Calculations on cubic aluminium nitride (AlN) [Pm3̄n, #223] with HSE06 yield a calculated smallest valence-to-conduction band separation at the same k-point of 3.95 eV. When AlN (F-43m) is measured, the smallest direct gap is 5.93 eV (film, spectroscopic ellipsometry).
Calculations on triclinic MoBaF₆ [P1̄, #2] with HSE06 yield a calculated smallest valence-to-conduction band separation at the same k-point of 2.29 eV and a calculated fundamental gap including spin–orbit effects of 2.23 eV.
With HSE06, we obtain for Pb8La4V5S22 [P-1] a calculated smallest valence-to-conduction band separation at the same k-point of 1.29 eV.
With HSE06, we obtain for orthorhombic AlZnP₃ [Pnn2, #34] a calculated smallest valence-to-conduction band separation at the same k-point of 1.97 eV.
Calculations on tetragonal Lu₂P₃N₇ [P4̄2₁m, #113] with HSEsol yield a calculated smallest valence-to-conduction band separation at the same k-point of 5.21 eV, a calculated fundamental gap including spin–orbit effects of 4.50 eV, a density of 6.94 g/cc and an energy relative to competing phases of -337 meV per atom.
Calculations on monoclinic MgPtO₄H₂ [C2/m, #12] with HSE06 yield a calculated smallest valence-to-conduction band separation at the same k-point of 3.60 eV.
With HSE06, we obtain for NaTaWS4 [Pmmn] a calculated smallest valence-to-conduction band separation at the same k-point of 1.91 eV.
With HSE06, we obtain for monoclinic GaCuRbSb₂O₈ [Pm, #6] a calculated smallest valence-to-conduction band separation at the same k-point of 2.78 eV.
Calculations on fergusonite yttrium orthoniobate with HSE06 yield a calculated smallest valence-to-conduction band separation at the same k-point of 5.38 eV and a calculated fundamental gap including spin–orbit effects of 5.24 eV. Experimentally, it has an optical gap of 4.4 eV (at an unstated temperature, from Tauc plots of transmittance, on a single crystal) and a band gap of 4.1 eV.
With HSE06, we obtain for GdTiTaO6 [P212121] a calculated smallest valence-to-conduction band separation at the same k-point of 4.90 eV.
With HSE06+D3, we obtain for Cd6(OH)S5Cl [P21/m] a calculated smallest valence-to-conduction band separation at the same k-point of 2.34 eV, a calculated fundamental gap including spin–orbit effects of 2.33 eV, a density of 4.75 g/cc and an energy relative to competing phases of 31 meV per atom.
With HSE06, we obtain for tetragonal Al₆Zn₃SiP₄Se₈ [I4̄2m, #121] a calculated smallest valence-to-conduction band separation at the same k-point of 2.56 eV and a calculated fundamental gap including spin–orbit effects of 2.49 eV.